Simulation summary

compound  space group  case  theory  V/N [A^3/atom]  experimental value
vacancy-ordered double perovskite cesium hexachlorotitanate  -  at 6 GPa  PET-OMat-S+D3(BJ) (machine-learned potential)  23.9  Cs2TiCl6 (Fm-3m) at ambient pressure: volume = 29.64 Å³/atom (diffraction)
Fe2Co4InSb  R-3m  -  GGA-PBE  13.5  -
fluorite hafnium dihydride  No. 225  -  GGA-PBEsol  8.5  HfH2 (I4/mmm): volume = 8.77 Å³/atom (diffraction)
AgF4Sb  No. 166  -  GGA-PBE  15.8  -
Hf3MoN2  No. 9  -  PET-OMat-S (machine-learned potential)  14.4  -
zinc-blende Si0.5Ge0.5  -  -  PET-OMat-S (machine-learned potential)  22.0  -
FeMnNi6  No. 225  -  MEAM (force field)  11.3  -
MgBi2TiS6  R3  -  GGA-PBEsol  22.1  -
ZrTiO4  I-4m2  +1% biaxial strain in the (001) plane  PET-OMat-S (machine-learned potential)  13.2  -
zircon (ZrSiO4)  -  +0.75% biaxial strain in the (001) plane  GGA-PBEsol  11.0  unstrained ZrSiO4 (I41/amd): volume = 10.88 Å³/atom (diffraction)
ordered Hf0.25Ti0.75Si  No. 6  -1% biaxial strain in the (001) plane  MACE-MPA-0 (machine-learned potential)  15.2  -
L12 PtNi3  Pm-3m  at 2 GPa  MEAM (force field)  11.8  -
CoFe4  No. 69  -  MACE-MPA-0 (machine-learned potential)  11.8  -
CoNiPd  No. 156  -3% biaxial strain in the (11-20) plane  EAM (force field)  12.2  -
Ba2TiSnO6  Fm-3m  at 3 GPa  rigid-ion Morse (force field)  13.2  -
ordered Sn0.5Ge0.5S2  No. 156  -  PET-MAD-S 1.6+D3(BJ) (machine-learned potential)  21.3  -